Computed values

With WC, we obtain for a sheet of YH (remark: doubtful) a WF of 3.69 eV.
Calculations on KYCo2O6 (space group P4/mmm) with PBEsol yield a net magnetic moment μ of 0.36 μB/atom.
Calculations on SrCaZr2O6 (space group P4/mmm) with SevenNet-l3i5 (machine-learned potential) yield a formation energy from the elements of -3.12 eV/atom.
With PBEsol, we obtain for Hf3ZrO8 (space group I-42m, tetragonal) (uniaxial ε_[001] = +2%, ε⊥ = 0) a directionally averaged hole effective mass (harmonic mean) of 1.206 m_e, an energy difference ΔE with respect to the unstrained lattice of 3.789 meV/atom and a stress along the uniaxial loading direction (positive for tension) of 5.902 GPa.
Calculations on BaSrHf2O6 (space group P4/mmm) (P4/mmm order with 67% unlike pairs) with PBEsol yield a cell parameter a of 4.126 Å, a lattice parameter c of 8.247 Å, a mass density of 8.018 g/cm3 and a mean nearest-neighbour distance of 2.232 Å.
Calculations on NaInW2O8 (space group P2, monoclinic) (in the CuInW2O8 lattice) with PBE+U (remark: doubtful) yield a directionally averaged hole effective mass (harmonic mean) of 2.627 m_e.
With r2SCAN, we obtain for LaLi2In (space group Fm-3m, cubic) (P = 2 GPa) an atomic volume of 21.6 Å^3/atom.
Calculations on NbW4GeSi9 (space group I4mm) with r2SCAN yield an electronic DOS in a window of about ±0.4 eV centered on the Fermi energy of 0.180 states/eV per atom.
With MACE-MPA-0 (machine-learned potential), we obtain for Na2TaBiO6 (space group P4/mmm, tetragonal) (remark: without LO-TO splitting) a highest-frequency Γ mode without LO–TO splitting of 783 cm⁻¹.
Experimentally, Sb (R-3m) at ambient pressure has a volume of 30.20 Å³/atom (diffraction). Calculations on rhombohedral Sb (space group R-3m, rhombohedral) (P = 1 GPa) with PET-OMAD-S (machine-learned potential) yield an atomic volume of 29.0 Å^3/atom.
Calculations on B2NP (space group P-6m2, hexagonal) with rVV10 yield an atomic volume of 12.7 Å^3/atom.
Calculations on CaSbO3 (space group Pm-3m, cubic) with PBE yield a mass density of 4.747 g/cm3, a mean nearest-neighbour distance of 2.267 Å, a cell parameter a of 4.187 Å and an average distance from the Ca site to its 12 nearest neighbors of 2.961 Å.